Compound & Space group & Method & Result & expt. \\
\hline
Li2PdGa2 & I41/amd & PBE & mass density 5.12 g/cm3; energy relative to the most stable decomposition products 83 meV atom⁻¹; cohesive energy 2.84 eV per atom; DOS at EF 0.38 per eV per atom & - \\
fluorite-type copper dialuminide & Fm-3m, #225 & r2SCAN & intermediate principal plasma energy normalized to the largest 1 & - \\
Cs2TiGe3O9 & R32, #155 & HSE06 & calculated bandgap energy 5.22 eV & - \\
LaAgSn2O6 & Pmn2_1, #31 & r2SCAN & shear modulus of elasticity 73 GPa; elastic modulus 192 GPa & - \\
Mg3GaN3 & R3m, #160 & a calculation of effective masses (r2SCAN on HSE06's structure, without spin-orbit coupling) & hole effective mass in the lightest direction 2.82 m₀; hole effective mass in the heaviest direction 41.87 m₀; separation ΔE between the top valence band and the next lower band at the hole band edge 0.00 eV; smallest vertical gap to the next band up among states near the conduction band edge 2.67 eV; minimum VB1–VB2 splitting over states near the VBM 0.00 eV; mean m* of the heavier charge carrier (r²SCAN) 4.10 m₀ & - \\
β-tetraphosphorus pentasulfide & - & r2SCAN & clamped-ion permittivity ε∞ computed with the r2SCAN functional 5.47 & - \\
NaGeH(OH) & R-3m, #166 & r2SCAN+rVV10 & electron density-of-states effective mass 0.31 m₀; electron effective mass in the lightest direction 0.07 m₀; largest principal value of the conduction-band effective mass tensor 17.72 m₀; energy separation to the next conduction band at the CBM 2.55 eV; hole DOS mass 1.74 m₀; hole effective mass in the lightest direction 0.28 m₀ & - \\
RbNaAl2Se4 & I422 & r2SCAN+rVV10 & magnetic moment per atom 0.00 μ_B/atom & - \\
K3BAs2 & C2/c & r2SCAN & formation energy -0.51 eV per atom & - \\
K2Na4Te5 & Immm, #71 & r2SCAN & mass density 3.65 g/cm3; energy relative to the most stable decomposition products 82 meV atom⁻¹; cohesive energy 2.51 eV per atom & - \\
LaCrO3 & Pnma & r2SCAN+U & volume per atom 11.8 Å³/atom & volume = 11.71 Å³/atom (diffraction) \\
Mg2Rh4PdB2As & P4/mbm, #127 & PBEsol, quasi-harmonic to first order & direction-averaged linear CTE at room temperature from PBEsol 10.8 10⁻⁶/K; average linear thermal expansion coefficient from 300 to 1000 K calculated with PBEsol 11.8 10⁻⁶/K; mode-averaged Grüneisen parameter at room temperature calculated with the PBEsol functional 2.04; (∂P/∂T)_V at room temperature from PBEsol 5.88 MPa/K & - \\